Simulation summary

Formula, Space group, System, observed, Theory, Remark, Result
HfNiGe2, P4/nmm, -, -, HISS+SOC, -, calculated E_gap 0.00 eV
AuAg5Zn6, Cmmm, "(010) surface, 19.7 Å film", -, vdW-DF2, doubtful: it includes the strain energy of another functional's geometry, surface energy σ 0.34 J/m2
orthorhombic Li₂CsSb, "Pmmn, No. 59", "Bi dopant on a Sb site, on 1 of 8 sublattice sites", -, HSE06, -, calculated maximum bandgap in the neighbourhood of the Fermi energy 1.332 eV; calculated energy gap between occupied and unoccupied states 1.332 eV
tetragonal NbYAsO, "P4/nmm, No. 129", "neutral antisite Y on the Nb sublattice, 32-atom supercell, referenced to the pure elements", -, LDA, doubtful: it includes the strain energy of another functional's geometry, ΔEf 0.25 eV
hexagonal Al₃Ir, "P6₃/mmc, No. 194", "Cd dopant on an Ir site, 5.56% Cd doping", -, MVS, "doubtful: the cells may differ in a second way, such as a distortion that only some of them made, so their differences needn't come from the stated change", electronic density of states near the Fermi level (within about 0.4 eV) 0.123 states/eV per atom
Ba4Ag2Ga, R-3m, "neutral Ag vacancy, 28-atom cell, from the pure elements", -, PBEsol, -, ΔEf 0.64 eV
TaV5C6, C2/m, -, -, PBEsol, -, θD from the mean sound velocity 844.8 K
monoclinic Ta₂PtS₆, "C2/m, No. 12", "2D sheet, 2 layers thick", -, HSE06+D3(BJ), -, calculated E_gap 0.00 eV
orthorhombic zirconium tungstate, "Pmn2₁, No. 31", "Ta dopant on a Zr site, on 1 of 4 sublattice sites", undoped ZrW2O8 (P213): band gap 4.0 eV, BLYP, "doubtful: the moment doesn't fit the electron count, so bands are partly filled on this k-mesh", calculated maximum bandgap in the neighbourhood of the Fermi energy 3.158 eV; calculated energy gap between occupied and unoccupied states 0.000 eV
In4N3As, P3m1, "(11-20) surface, 3.7 Å film", -, PBEsol, -, surface energy σ 0.64 J/m2
Cs4RhO4, C2/m, "(010) surface, 6.6 Å film", -, r2SCAN+D3(BJ)-ATM, -, surface energy σ 0.43 J/m2
La2Pd4AuSb3, P-4m2, "neutral Au interstitial, 30-atom cell", -, HSE06, -, electronic density of states near the Fermi level (within about 0.4 eV) 0.321 states/eV per atom
chalcopyrite silver aluminum telluride, -, "W dopant on an Al site, on 1 of 8 sublattice sites", -, GW (G0W0@r2SCAN), -, calculated energy gap between occupied and unoccupied states 0.488 eV
orthorhombic CrTlO₂Cl₂, "Pmm2, No. 25", "2D sheet, 1L", -, vdW-DF2, -, formation energy per atom -1.25 eV/atom
monoclinic ordered ZnGa₁.₅In₁.₅, "C2/m, No. 12", -, -, vdW-DF2, -, electronic density of states near the Fermi level (within about 0.4 eV) 0.396 states/eV per atom
rhombohedral Bi₈Pd₃Pt, "R3̄, No. 148", "(0001) face, 7.8 Å thick film", -, PBEsol, -, surface energy σ 0.76 J/m2
chalcopyrite copper aluminum disulfide, -, "Te dopant on an Al site, on 1 of 8 sublattice sites", -, mBEEF, doubtful, M_tot per cell 0.905 μ_B
orthorhombic Si₃C, "Cmcm, No. 63", "(001) face, 6.6 Å thick film", -, PBEsol, -, surface energy σ 1.65 J/m2
monoclinic MoW₂Nb₈, "C2/m, No. 12", "(001) face, 12.2 Å thick film", -, r2SCAN, -, electronic density of states near the Fermi level (within about 0.2 eV) 0.902 states/eV per atom
cubic AlAu₂Ti, "Fm3̄m, No. 225", "(110) face, 6.8 Å thick film", -, HSE06, -, electronic density of states near the Fermi level (within about 0.2 eV) 0.688 states/eV per atom
Cs2NaYbCl6, Fm-3m, "Ca substituting for Na, 1 in 4", -, r2SCAN, -, electronic density of states near the Fermi level (within about 0.4 eV) 0.369 states/eV per atom
rhombohedral Cu₆Ag, "R3̄, No. 148", "Pt dopant on an Ag site, on 1 of 4 sublattice sites", -, r2SCAN, -, substitution energy E_sub -1.01 eV
La3ScZn4, P4/mmm, "(110) surface, 9.8 Å film", -, HSE06, -, work function Φ 3.03 eV
tetragonal Co₂SrSb₂, "I4/mmm, No. 139", "(101) face, 12.0 Å thick film", -, PBEsol, -, magnetic moment 0.16 μB per atom